Formula & Space group & Case & Theory & Remark & Result & experiment \\
\hline
Ba2TiSnO6 & Amm2 & +2.4% uniaxial strain along [001], other dimensions held & PBEsol & doubtful & reciprocal of the direction-averaged inverse hole effective mass 1.108 mₑ & - \\
C40 TiSi$_2$ & - & - & PBEsol & - & volume per atom 13.9 Å^3/atom & TiSi2 (Fddd): volume 14.14 Å³/atom (diffraction) \\
HfC & P6$_3$mc & -1.5% biaxial strain parallel to (0001), zero out-of-plane strain & PBE & doubtful & average electronic part of the relative permittivity 14.47 & - \\
NbGeC$_2$ & P3m1 & - & LDA & doubtful: it includes the strain energy of another functional's geometry & enthalpy of formation 0.29 eV per atom & - \\
AuAgCd$_2$ & Fm$\bar{3}$m & at the lattice parameters of AuAgZn$_2$ & optB88-vdW & - & K$_0$ 217 GPa & - \\
PtPdGa$_2$ & P4/mmm & - & PET-OMat-S (machine-learned potential) & - & K$_0$ 141 GPa & - \\
TlInSSe & P4/mmm & under biaxial strain of +2.4% in the (100) plane & PBE & - & density of states within about 0.2 eV of the Fermi energy 0.533 states/eV per atom; ⟨v$_F$⟩ 6.862 10⁵ m/s; E(ε) − E(0) 5.828 meV atom⁻¹; mean in-plane stress (negative in compression) 1.546 GPa & - \\
BC8 Ge & - & - & PW91 & doubtful: it includes the strain energy of another functional's geometry & energy with respect to the hexagonal diamond structure 122.1 meV atom⁻¹ & - \\
TaSnSe4 & P-6m2 & - & PBE+D3(BJ) & - & enthalpy of formation -0.42 eV per atom & - \\
GeSi$_2$O$_6$ & C222 & under biaxial strain of +3.6% in the (100) plane & PBEsol & doubtful & reciprocal of the direction-averaged inverse hole effective mass 2.617 mₑ & - \\
Cd$_2$SSe & P$\bar{4}$m2 & - & PET-OMat-S (machine-learned potential) & - & volume per atom 28.0 Å^3/atom & - \\
Ta$_3$AlC$_2$ MAX phase & - & under biaxial strain of +3.6% in the (0001) plane & MACE-MPA-0 (machine-learned potential) & - & E(ε) − E(0) 45.31 meV atom⁻¹; mean in-plane stress (negative in compression) 14.51 GPa & - \\